PW91+SOC gives a 2D form of Zn2PI (remark: doubtful) an EA of 3.27 eV.
DFT (PBE) gives tetragonal perovskite barium titanate (+1.2% biaxial strain parallel to (110)) (remark: doubtful) a hole effective mass mh* harmonically averaged over directions of 1.337 m0.
MACE-MPA-0+D3(BJ) (machine-learned potential) predicts that Sn2ZrTiO6 (Amm2) (remark: doubtful: it relaxed to a cell whose proportions differ from the given one's by over 8%) has a minimum optical phonon frequency ω_min at the Γ point (imaginary modes negative) of -99.67 1/cm.
SevenNet-l3i5 (machine-learned potential) gives Zr2Al (I4/mcm) (+0.5% biaxial strain parallel to (001)) a volume of 21.2 Å3/atom.
DFT (PBE) predicts that 14H-silicon carbide has a calculated Eg^dir of 2.908 eV. Experiment gives SiC (3C, F-43m) a smallest direct gap of 6.0 eV (298 K).
DFT (PBEsol) gives RuMnO4 (Pmmm) (-3% biaxial strain in the (001) plane) a maximum first-shell Ru–neighbour separation r_max of 1.943 Å and an out-of-plane strain ε⊥ for the (001) orientation of 1.859 %.
SevenNet-l3i5 (machine-learned potential) gives ordered MgSn0.5Si0.5N2 (C2) (+3.6% (001) biaxial strain, out-of-plane dimension fixed) an E_strain of 32.65 meV atom⁻¹ and an average in-plane stress (σxx + σyy)/2 (tensile > 0) of 10.85 GPa.
DFT (PBEsol) gives cubic titanium carbide (remark: without LO-TO splitting) a top zone-centre optical mode of 539 1/cm.
DFT-LDA gives delta-tungsten mononitride (P-6m2) (under uniaxial strain of +1.6% in the [1-100] direction) a volume of 10.0 Å3/atom. In experiments on unstrained WN (P-6m2), the volume is 10.23 Å³/atom (diffraction).
DFT (r2SCAN) gives a 2D form of ZnSnBr6 an ionization potential of 7.55 eV.
DFT (PBE) predicts that NaLaZr2O6 (Amm2) has a mass per unit volume of 5.096 g/cm³, a mean nearest-neighbor separation of 2.137 Å, a unit cell dimension a of 8.351 Å, a lattice constant b of 5.811 Å, a c of 5.914 Å and a mean distance between the sodium site and the 20 closest atoms of 3.283 Å.
DFT (r2SCAN) predicts that YScAlN3 (P3m1) has a volume of 11.4 Å3/atom.
HSE06@PBE predicts that ordered Cd0.75Zn0.25Te0.5Se0.5 (Amm2) (-3.6% axial strain along [001] at fixed cross-section) has a calculated bandgap energy of 1.31 eV.
HSE06@PBE predicts that tantalum pentoxide (Cmmm) (under uniaxial strain of +3% in the [001] direction) has a calculated bandgap energy of 3.80 eV. Measurements on unstrained Ta2O5 (phase not stated) find a band gap of 4.0 eV (approximate).
DFT (r2SCAN) gives RuCoAl2 (P4/mmm) (+2.25% shear strain between [110] and [001]) (remark: without LO-TO splitting) a top zone-centre optical mode of 395 1/cm.
PBE+D3(BJ) gives SnMgS2 (I4mm) a mass per unit volume of 4.085 g/cm³, a mean nearest-neighbor separation of 2.512 Å, a unit cell dimension a of 3.845 Å, a c of 11.39 Å and a mean distance between the magnesium site and the 3 closest atoms of 2.624 Å.